First-principles data

Within r2SCAN, MgPd (P4/mmm, #123) is found to have an average volume per atom of 16 Å³ per atom. In the lab, MgPd (Pm-3m) shows a volume of 15.19 Å³/atom (diffraction).